DFT results

Within r2SCAN meta-GGA, Mg2Cd3S5 in R3m is found to have a low-frequency dielectric constant of 8.

Within r2SCAN meta-GGA, yttrium sesquisulfide in Fddd, no. 70 is found to have a low-frequency dielectric constant of 14.

NaBrF2 in P63/mmc (at 8 GPa) was studied in GGA-PBEsol (remark: doubtful), where its low-frequency dielectric constant equals 5.

Mg4Te2SSe in Pmm2 was studied in GGA-PBEsol, where its low-frequency dielectric constant equals 8.

Within r2SCAN meta-GGA, rutile stannic oxide in P4_2/mnm, no. 136 (remark: doubtful: two programs disagree under PBEsol) is found to have a low-frequency dielectric constant of 11. In the lab, it shows a static permittivity of 9 (ceramic).

KAlTe2 in I-42d was studied in GGA-PBEsol, where its low-frequency dielectric constant equals 11.

rock-salt magnesium selenide (-4.5% [111] uniaxial strain, lateral dimensions fixed) was studied in GGA-PBEsol, where its low-frequency dielectric constant equals 15.

GaAl3P2Sb2 in P-4m2 (+2% uniaxial strain along [001], other dimensions held) was studied in GGA-PBEsol (remark: doubtful), where its low-frequency dielectric constant equals 14.

SrSnTe2 in R-3m, no. 166 was studied in GGA-PBEsol (remark: doubtful), where its low-frequency dielectric constant equals 31.

MgCd3S4 in P3m1, no. 156 was studied in GGA-PBEsol, where its low-frequency dielectric constant equals 9.

Rb2SeBr4 in I4/mmm, no. 139 (-1% isotropic strain within the (110) plane) was studied in r2SCAN meta-GGA, where its low-frequency dielectric constant equals 7.

LiNaZnS2 in C2/c was studied in GGA-PBEsol, where its low-frequency dielectric constant equals 7.

ScInNb2O8 in P2 was studied in GGA-PBEsol, where its low-frequency dielectric constant equals 23.

Within r2SCAN+D4, ZnInGaS4 in I-4, no. 82 is found to have a low-frequency dielectric constant of 9.

Within r2SCAN meta-GGA, InS in Pnnm (-1% biaxial strain in the (100) plane) is found to have a low-frequency dielectric constant of 13.

Na3Ba2CaP2As in Amm2, no. 38 (with the lattice vectors of Na3Ba2CaP2Sb) was studied in GGA-PBEsol (remark: doubtful), where its low-frequency dielectric constant equals 26.

Within GGA-PBEsol, Lu2TaNbO8 in I-4 is found to have a low-frequency dielectric constant of 24.

Within GGA-PBEsol, Cs2LaBiTe4 in P2/m, no. 10 is found to have a low-frequency dielectric constant of 21.

Ti2PtNiGe2 in P-4m2, no. 115 was studied in GGA-PBEsol (remark: doubtful), where its low-frequency dielectric constant equals 26.

Within GGA-PBEsol, Ga6P3As2Sb in P-4m2, no. 115 (remark: doubtful) is found to have a low-frequency dielectric constant of 15.

Within r2SCAN meta-GGA, strontium hafnium oxide in Cmcm, no. 63 (-1% isotropic strain within the (001) plane) is found to have a low-frequency dielectric constant of 35. Experimentally, unstrained SrHfO3 (Pnma) has a static permittivity of 31 (ceramic, at 1 MHz).

Sr2Y2LiAgSe6 in Amm2 was studied in GGA-PBEsol, where its low-frequency dielectric constant equals 17.

ilmenite-type zinc metatitanate (+2.4% isotropic strain within the (0001) plane) was studied in r2SCAN meta-GGA, where its low-frequency dielectric constant equals 29. Experimentally, unstrained ZnTiO3 (R-3) has a static permittivity of 20 (at 1 MHz).

cadmium carbodiimide in R-3m, no. 166 was studied in r2SCAN meta-GGA, where its low-frequency dielectric constant equals 11.

Within GGA-PBEsol, SrCa2Sb2 in P-3m1, no. 164 is found to have a low-frequency dielectric constant of 14.

Within GGA-PBEsol, Ba2AuO2Cl in R-3m, no. 166 (+1% isotropic strain within the (11-20) plane) is found to have a low-frequency dielectric constant of 9.

Sn2GeSiO8 in C2/m was studied in GGA-PBEsol, where its low-frequency dielectric constant equals 14.

orthorhombic calcium metagermanate perovskite (-0.75% isotropic strain within the (100) plane) was studied in GGA-PBEsol, where its low-frequency dielectric constant equals 18. In experiments on CaGeO3 (perovskite, Pnma), the static permittivity is 25 (approximate, decompressed high-pressure phase, infrared reflectivity).

Within GGA-PBEsol, Cs2HgGeSe4 in I-42m (-3.6% uniaxial strain along [110]) is found to have a low-frequency dielectric constant of 10.

MgBeCd4Se2Te4 in C2 was studied in GGA-PBEsol (remark: doubtful), where its low-frequency dielectric constant equals 11.

Within r2SCAN meta-GGA, gallium monosulfide in Pnnm, no. 58 ([100] axis strained uniaxially by +1%) is found to have a low-frequency dielectric constant of 10. As measured, unstrained GaS (P63/mmc) has a static permittivity of 8.63 (average over crystal directions).

Within GGA-PBEsol, zinc-blende gallium(III) nitride (shear strain of +1.5% between the [110] and [001] directions) is found to have a low-frequency dielectric constant of 11. In the lab, unstrained GaN (zincblende, F-43m) shows a static permittivity of 9.3.